Simulation summary

Formula & Space group & measured & Functional & Result \\
\hline
Li2ZnSnSe4 & Pc & band gap 2.0 eV (powder, diffuse reflectance) & HSEsol & calculated band gap E$_{g}$ 2.6 eV \\
Cs$_{3}$NiO$_{2}$(O$_{2}$)$_{2}$ & P$\bar{1}$ & - & r2SCAN+U & enthalpy of formation -1.1 eV/atom \\